r2SCAN+SOC gives Sc$_{2}$CuAl$_{3}$ in #8 an E$_{f}$ of -0.48 eV per atom. rVV10 predicts that 1T-molybdenum ditelluride in #164 (cell parameters taken from VTe$_{2}$) (remark: without LO-TO splitting) has an ω$_{max}$(Γ) of 227 cm⁻¹. As measured, unstrained MoTe2 (P63/mmc) has a highest zone-centre phonon of 290 cm⁻¹ (micro-Raman). HLE17 predicts that K$_{2}$SF$_{6}$ in #225 has an effective mass of electrons of 2.26 m0. CHGNet 0.3.0 (machine-learned potential) gives ζ′-Au$_{5}$Sn (+0.75% [0001] uniaxial strain) a min. optical phonon freq. at Γ (imag. as negative) of -27.36 cm⁻¹.